{"formula": "monoclinic cobalt metaborate (CoB2O4)", "sg": "No. 15", "xc": "r2SCAN+U", "average volume per atom [Å³/atom]": 7.9}
{"formula": "Zr2ON2", "sg": "C2/m", "case": "Sb on Zr's site", "xc": "r2SCAN, against HSE06's band edges", "donor CTL below the CB minimum [eV]": 0.57, "acceptor level above the VBM [eV]": 2.32, "depth ΔE of the deepest defect level from the closer of E_c and E_v [eV]": 0.57}
{"formula": "tetragonal Ta2Se", "sg": "No. 129", "xc": "vdW-DF-cx", "ΔH_f [eV/atom]": -0.47}
{"formula": "scheelite-type strontium molybdate", "sg": "No. 88", "xc": "vdW-DF-cx", "magnetic moment per atom [μB per atom]": 0.00}
{"formula": "zinc-blende magnesium sulfide", "xc": "r2SCANh", "average volume per atom [Å³/atom]": 22.6, "experiment": "MgS (Fm-3m): volume 17.61 Å³/atom (diffraction)"}
{"formula": "(001) TiSi2-type titanium digermanide surface", "xc": "r2SCAN+rVV10", "E_surf [J/m²]": 1.88}
{"formula": "orthorhombic La4SiO2", "sg": "No. 63", "xc": "r2SCAN+rVV10", "ΔH_f [eV/atom]": -1.99}
{"formula": "In2S3", "sg": "R-3c", "xc": "DD-RSH-CAM with spin-orbit coupling", "calculated bandgap [eV]": 1.57, "experiment": "In2S3 (beta, tetragonal, I41/amd): band gap 2.0 eV (single crystal, optical absorption)"}
{"formula": "(10-11) hexagonal Zr3SiC2 surface", "sg": "No. 194", "xc": "DFT (r2SCAN)", "E_surf [J/m²]": 2.10}
{"formula": "(210) cubic SnGe surface", "sg": "No. 216", "xc": "RPBE", "E_surf [J/m²]": 0.60}
{"formula": "orthorhombic HgSiN2", "sg": "No. 33", "xc": "derived from a search for surface states (r2SCAN)", "semilocal E_g(surface)/E_g(bulk) [%]": 97}
{"formula": "cubic PdSnSe", "sg": "No. 198", "xc": "DFT (r2SCAN)", "theoretical density [g/cm3]": 7.96, "formation energy ΔE_cp relative to the most competing phases [meV/atom]": 10, "E_coh per atom [eV/atom]": 3.81, "density of states at the Fermi level [per eV per atom]": 0.12}
{"formula": "orthorhombic Sc3ZrN4", "sg": "No. 65", "xc": "DFT (PBEsol)", "surface energy γ of the lowest-energy face in its most stable termination [J/m²]": 1.43}
{"formula": "orthorhombic BaAg2Te2", "sg": "No. 62", "xc": "r2SCAN+rVV10", "average volume per atom [Å³/atom]": 29.7}
{"formula": "(SF6)7(PF6)", "sg": "Im-3m", "xc": "rev-vdW-DF2", "theoretical density [g/cm3]": 2.40, "formation energy ΔE_cp relative to the most competing phases [meV/atom]": 18, "density of states at the Fermi level [per eV per atom]": 0.33}
{"formula": "chalcopyrite lithium indium diselenide", "case": "V_{In}^0 defect", "xc": "r2SCAN+rVV10", "change in net spin moment caused by a single vacancy [Bohr magnetons]": 1}